{"compound": "Sc2Pt2SnTe(112)", "space_group": "No. 115", "method": "r²SCAN+rVV10", "work function [eV]": 4.04}
{"compound": "Sc23TaSe24S24", "space_group": "No. 1", "method": "hybrid DFT (HSE06)", "computed band-gap energy [eV]": 0.00}
{"compound": "SnSe2", "space_group": "Pca21", "method": "r²SCAN+rVV10", "elastic shear modulus [GPa]": 12, "Young's modulus [GPa]": 29}
{"compound": "Ti8Sn15WO48", "space_group": "No. 35", "method": "hybrid DFT (HSE06)", "remark": "the magnetic order is undecided", "max. atomic moment [μB]": 0.65, "magnetisation μ_0M [T]": 0.00}
{"compound": "NaY11Zr3TcO24", "space_group": "No. 1", "method": "DFT (r2SCAN)", "incompressibility [GPa]": 131}
{"compound": "zinc orthoperiodate(10-14)", "space_group": "No. 146", "method": "DFT (r2SCAN)", "E_surf [J/m^2]": 0.78}
{"compound": "gallium(III) oxide", "space_group": "No. 166", "method": "r²SCAN+rVV10", "average volume per atom [Å³/atom]": 11.1, "measured": "Ga2O3 (C2/m): volume = 10.44 Å³/atom (273 K, diffraction)"}
{"compound": "Ti2VN3", "space_group": "No. 12", "method": "revTPSS", "formation energy from the elements [eV/atom]": -1.59}
{"compound": "Ba3Si4Se", "space_group": "R3c", "method": "hybrid DFT (HSE06)", "computed band-gap energy [eV]": 1.78}
{"compound": "ordered Sr1.5Ca1.5ScIrO6", "space_group": "No. 155", "method": "hybrid DFT (HSE06)", "computed minimum direct band gap [eV]": 3.89, "bandgap calculated with spin–orbit coupling (SOC) [eV]": 3.80}
{"compound": "AlGeAsO6", "space_group": "No. 102", "method": "DD-r²SCANH with spin-orbit coupling", "DD-r2SCANH minimum direct gap minus fundamental gap [eV]": 0.00}
{"compound": "Sn(PO4)F", "space_group": "P4/n", "system": "ion: H, by: interstitial, directions: 3", "method": "a search for hops corrected in HSE06 (with a learned potential, which alone relaxed some or all structures)", "3D migration barrier of interstitial H (HSE06) [eV]": 0.59}
{"compound": "Zn(N3)2", "space_group": "C2", "method": "hybrid DFT (HSE06)", "computed minimum direct band gap [eV]": 5.30, "ρ [g/cc]": 2.36, "energy relative to the most stable decomposition products [meV per atom]": 483}
{"compound": "Na2Nb4Mo2O17", "space_group": "No. 150", "method": "hybrid DFT (HSE06)", "computed band-gap energy [eV]": 3.61}
{"compound": "brannerite-type magnesium metavanadate", "method": "G₀W₀@r²SCAN, before the exciton", "computed E_g (G0W0, no excitonic correction) [eV]": 4.53}
{"compound": "Cs2Ba2Ca3H8S2", "space_group": "No. 139", "method": "an estimate of Ce³⁺'s light (PBEsol ΔSCF and a learned potential's force constants)", "estimated Stokes shift of the Ce³⁺ emission [eV]": 0.71, "est. emission FWHM per band (Ce³⁺ doublet, 300 K) [meV]": 404}